Task: estimate the GFN1-xTB (tight binding) result for wurtzite GaAs (space group P63mc) (+1.5% uniaxial strain along [0001], other dimensions held) (remark: without LO-TO splitting).
Answer: maximum zone-center phonon frequency (no LO-TO splitting) 212 cm-1
Experimentally, GaAs (P63mc) has a highest zone-centre phonon of 267 cm⁻¹ (nanostructure, Raman scattering at room temperature).

Task: estimate the vdW-DF-cx result for trigonal S (space group #152) (remark: without LO-TO splitting).
Answer: maximum zone-center phonon frequency (no LO-TO splitting) 450 cm-1
In experiments on S (orthorhombic (rhombic), Fddd), the highest zone-centre phonon is 473 cm⁻¹ (polycrystal, 300 K, Raman-active Ag internal mode, Raman scattering).

Task: estimate the PET-MAD-S 1.6 (machine-learned potential) result for rhombohedral CSi₃ (space group #160) (remark: without LO-TO splitting).
Answer: maximum zone-center phonon frequency (no LO-TO splitting) 768 cm-1

Q: What does PET-OMat-S (machine-learned potential) give for monoclinic PdPt₃GeSi₃ (space group #6) (remark: without LO-TO splitting)?
A: The maximum zone-center phonon frequency (no LO-TO splitting) is 380 cm-1.

Task: estimate the DFT-PBE result for orthorhombic Al₃GaSb₄ (space group #38) (remark: without LO-TO splitting).
Answer: maximum zone-center phonon frequency (no LO-TO splitting) 326 cm-1

Task: estimate the r2SCAN+D4 result for CsCaH3 (space group Pm-3m) (+2% biaxial strain in the (111) plane, other dimensions held) (remark: without LO-TO splitting).
Answer: maximum zone-center phonon frequency (no LO-TO splitting) 966 cm-1

Task: estimate the PBEsol+D3(BJ) result for KMgP (space group P4/nmm) (remark: without LO-TO splitting).
Answer: maximum zone-center phonon frequency (no LO-TO splitting) 363 cm-1

Q: What does DFT-PBE give for zinc-blende InN (remark: without LO-TO splitting)?
A: The maximum zone-center phonon frequency (no LO-TO splitting) is 436 cm-1.
In experiments on InN (F-43m), the highest zone-centre phonon is 457 cm⁻¹ (film, Raman scattering).

Task: estimate the PET-MAD-S 1.6 (machine-learned potential) result for wurtzite AlN (remark: without LO-TO splitting).
Answer: maximum zone-center phonon frequency (no LO-TO splitting) 734 cm-1
Experimentally, AlN (F-43m) has a highest zone-centre phonon of 646 cm⁻¹ (film, infrared spectroscopic ellipsometry).

Task: estimate the GFN1-xTB (tight binding) result for SiSn (space group P3m1) (remark: without LO-TO splitting).
Answer: maximum zone-center phonon frequency (no LO-TO splitting) 487 cm-1

Q: What does DFT-PBE give for orthorhombic GaInPSb (space group #25) (under biaxial strain of -1.6% in the (001) plane) (remark: without LO-TO splitting)?
A: The maximum zone-center phonon frequency (no LO-TO splitting) is 296 cm-1.

Task: estimate the DFT (LDA) result for tetragonal TaHfGe₂ (space group #123) (remark: without LO-TO splitting).
Answer: maximum zone-center phonon frequency (no LO-TO splitting) 264 cm-1